Computed values

Dy2ScInO (space group P4/mmm) was studied in PBEsol (remark: doubtful), where its V/N equals 20.0 Å³ per atom.

Within PBEsol, WSe₃ (space group Im3̄) is found to have a V/N of 21.7 Å³ per atom.

Within PET-OMAD-S (machine-learned potential), L12 Cu₃Pt is found to have a V/N of 12.3 Å³ per atom.

Within MACE-MPA-0 (machine-learned potential), Nb₄Au (space group I4/m) is found to have a V/N of 18.0 Å³ per atom.

Within AM05, BaNiRhP₂ (space group I4̄m2) is found to have a V/N of 18.7 Å³ per atom.

MgRuCuSn (space group F4̄3m) was studied in r2SCAN, where its V/N equals 15.6 Å³ per atom.

Experiment gives IrSn (P63/mmc) a volume of 19.05 Å³/atom (diffraction). NiAs-type IrSn was studied in PET-OMat-S (machine-learned potential), where its V/N equals 19.9 Å³ per atom.

Within r2SCAN, Ir₅LiAl₄ (space group P4/mmm) is found to have a V/N of 13.1 Å³ per atom.

Co₂NiGe₂ (space group R3m) was studied in r2SCAN, where its V/N equals 11.8 Å³ per atom.

Within BEEF-vdW, TaW2Nb2 (space group I4/mmm) is found to have a V/N of 17.3 Å³ per atom.

BaMgCu₂ (space group C2/m) was studied in r2SCAN, where its V/N equals 24.8 Å³ per atom.

Within r2SCAN, WMo₃N₄ (space group Pmm2) is found to have a V/N of 10.1 Å³ per atom.